Simulation summary

Cu3(OH)2F4 in P2_1/c, no. 14 was studied in r²SCAN, where its volume equals 10.1 A^3/atom. Experiment gives it a volume of 10.08 Å³/atom (diffraction). MnPd14Au in P4/mmm, no. 123 was studied in r²SCAN, where its volume equals 15.1 A^3/atom. Ac3ScP2N6 in P-3m1, no. 164 was studied in r²SCAN, where its volume equals 15.7 A^3/atom. Sc3Bi2As in Fddd, no. 70 was studied in r2SCAN+rVV10, where its volume equals 24.5 A^3/atom. MgMn3Pd12 in P4/mmm was studied in r²SCAN, where its volume equals 14.9 A^3/atom. Within r2SCAN+U+rVV10, CoSb2F8 in C2/m, no. 12 is found to have a volume of 16.6 A^3/atom. Within r²SCAN, EuRhGeH in P4/nmm is found to have a volume of 16.8 A^3/atom. GdOsRhSi2 in I-4m2, no. 119 was studied in r²SCAN, where its volume equals 16.7 A^3/atom. Na3CmF8 in I4/mmm was studied in r²SCAN, where its volume equals 13.0 A^3/atom. mercury selenide in P4_2/mnm, no. 136 was studied in r2SCAN+rVV10, where its volume equals 30.5 A^3/atom. Experiment gives HgSe (F-43m) a volume of 27.98 Å³/atom (diffraction). Within r²SCAN, CrMnFe in P-3m1, no. 164 is found to have a volume of 12.6 A^3/atom. Within r²SCAN, Cm2AuP2O in C2/m, no. 12 is found to have a volume of 19.6 A^3/atom.